According to BEEF-vdW, orthorhombic NaKAuP (Ama2) has a direction-averaged hole mass m_h (harmonic mean) of 0.773 m0.

At the HSE level, tetragonal PtNi2Co3 (P4/mmm) (remark: doubtful: it relaxed to a cell whose proportions differ from the given one's by over 8%) shows a density of states within about 0.2 eV of the Fermi energy of 0.353 states/eV per atom, a spin polarisation in the vicinity of the Fermi level of -35.21 % and a maximum spin magnetic moment on a single atom of 2.384 μB.

At the HSE level, monoclinic BaAs2 (C2/c) shows a mean atomic volume of 28.6 A^3/atom. In experiments on BaAs2 (Pc), the volume is 28.99 Å³/atom (diffraction).

At the r2SCAN+D3(BJ) level, trigonal HfZrSe2Te2 (P-3m1) (+1% (0001) biaxial strain) shows a density of states within about 0.2 eV of the Fermi energy of 0.192 states/eV per atom, an E(ε) − E(0) of 2.030 meV per atom and an average in-plane stress (σ_xx + σ_yy)/2 (tensile > 0) of 1.036 GPa.

At the HSE12s level, monoclinic ordered MnS0.75Te0.25 (Cm) (remark: not the ground state) shows a maximum spin magnetic moment on a single atom of 4.654 μB.

According to rVV10, ZrSnSe2Te2 (Pm) has a density of states within about 0.4 eV of the Fermi energy of 0.453 states/eV per atom and a highest Gamma-point phonon wavenumber of the calculated cell of 219.2 cm^-1.

At the r2SCAN+D3(BJ)-ATM level, monoclinic Zn3BiI3 (Pm) shows an E_form of -0.52 eV atom⁻¹.

At the PET-MAD-S 1.6+D3(BJ) (machine-learned potential) level, α-sodium cobalt oxide (-1% (0001) biaxial strain) shows an E(ε) − E(0) of 2.206 meV per atom and an average in-plane stress (σ_xx + σ_yy)/2 (tensile > 0) of -3.933 GPa.

According to r²SCAN, BaPbC4N4S4 (C2) (remark: doubtful) has an average electron effective mass of 1.75 m0.

At the PET-MAD-S 1.6 (machine-learned potential) level, trigonal CsSrInBr6 (P312) shows a G_VRH of 4.15 GPa, an isotropic Young's modulus in the Voigt–Reuss–Hill (VRH) scheme of 11.31 GPa, an elastic stiffness c11 of 22.40 GPa, an elastic stiffness c12 of 15.02 GPa, an elastic stiffness c13 of 10.60 GPa and an elastic stiffness c33 of 13.82 GPa.

At the GGA-PBEsol level, cubic Ti4NiPt3Ge4 (P-43m) shows a direction-averaged hole mass m_h (harmonic mean) of 0.702 m0, a G_VRH of 70.14 GPa, an isotropic Young's modulus in the Voigt–Reuss–Hill (VRH) scheme of 184.4 GPa, a highest Gamma-point phonon wavenumber of the calculated cell of 299.8 cm^-1, a ΔE_mix vs. F-43m TiPtGe and F-43m TiNiGe of 13.75 meV per atom and an isotropic Poisson ratio (VRH) of 0.314.

According to GGA-PBEsol, trigonal Cd3Zn3SeTe5 (P3m1) (remark: without LO-TO splitting) has a highest Γ-point phonon frequency of 216 cm^-1.

According to GGA-PBEsol, triclinic AgMnInSe3 (P1) has a shear sound speed (polycrystalline) of 1.545 km s⁻¹ and a θ_D from elastic constants of 175.7 K.

According to HSE, trigonal In2AlP2As (P-3m1) has a density of states within about 0.2 eV of the Fermi energy of 0.319 states/eV per atom.

According to GGA-PBEsol, spinel silicon nitride has a lowest zone-centre optic mode frequency (negative when imaginary) of 310.0 cm^-1, an orientation-averaged phonon thermal conductivity at room temperature of 118.7 W m-1 K-1 and a lattice thermal conductivity (κ_xx + κ_yy + κ_zz)/3 at room temperature with one isotope per element of 122.3 W m-1 K-1. Experiment gives Si3N4 (phase not stated) a thermal conductivity of 30 W/(m K) (ceramic, dense).

At the r²SCAN level, Ti3WC3N (R3m) shows a density of states within about 0.2 eV of the Fermi energy of 0.336 states/eV per atom.